compound; system; method; calculated smallest direct gap [eV]; measured
cubic perovskite BaZrO3; -1.2% equibiaxial strain in (110); PBE0@PBE; 5.880; unstrained BaZrO3 (cubic perovskite, Pm-3m): smallest direct gap 4.89 eV (UV-visible transmittance)